First-principles data

We ran r²SCAN0 on hexagonal zinc telluride (space group No. 186) (+2.4% biaxial strain parallel to (0001)) and found that its computed electronic band gap is 2.98 eV. Experimentally, ZnTe (P63mc) has a band gap of 2.3 eV (nanostructure, micro-photoluminescence of single nanowires at room temperature).
When tetragonal Cu$_{2}$InGaS$_{4}$ (space group No. 82) is calculated with LDA, the computed electronic band gap is 0.31 eV.
When tetragonal Hg$_{3}$Zn$_{2}$Te$_{5}$ (space group No. 119) is calculated with HSE06, the computed electronic band gap is 0.66 eV.
When tetragonal Pt$_{2}$AgGa (space group No. 123) is calculated with AM05, the computed electronic band gap is 0.00 eV.
When MoTlOCl4 (space group C2) is calculated with r²SCANh, the computed electronic band gap is 1.55 eV.
When orthorhombic Au$_{2}$In (space group No. 63) (constrained to the Li$_{2}$In lattice) is calculated with HSE12, the computed electronic band gap is 0.00 eV.
We ran r²SCAN+rVV10+SOC on hexagonal YAuIn (space group No. 189) (constrained to the YPdIn lattice) and found that its computed electronic band gap is 0.00 eV.
We ran HSE06 on orthorhombic barium metaplumbate and found that its computed electronic band gap is 0.54 eV.
When trigonal Hg$_{4}$STe$_{3}$ (space group No. 156) is calculated with PBEsol, the computed electronic band gap is 0.00 eV.
When B7NP6 (space group I-4m2) (-1.2% uniaxial strain along [001]) is calculated with B3PW91, the computed electronic band gap is 1.76 eV.
We ran HSEsol+SOC on CaAg3Zn2 (space group Cmmm) and found that its computed electronic band gap is 0.00 eV.
We ran HSE06 on Cd2GeSiP4 (space group I-4) and found that its computed electronic band gap is 2.08 eV.
When orthorhombic Zr$_{2}$VB$_{4}$ (space group No. 71) (+2.4% biaxial strain parallel to (001)) is calculated with r2SCAN, the computed electronic band gap is 0.00 eV.
We ran HSE06 on cubic PdSn$_{2}$ (space group No. 225) (uniaxial strain ∥ [001]: -1.5%) and found that its computed electronic band gap is 0.00 eV. In the lab, unstrained PdSn2 (phase not stated) shows a band gap of 0 eV (a metal, no gap).
When RbBrF2 (space group P63/mmc) is calculated with HSE06, the computed electronic band gap is 4.63 eV.
We ran HSE06 on rhombohedral zinc metasilicate (space group No. 161) and found that its computed electronic band gap is 5.85 eV.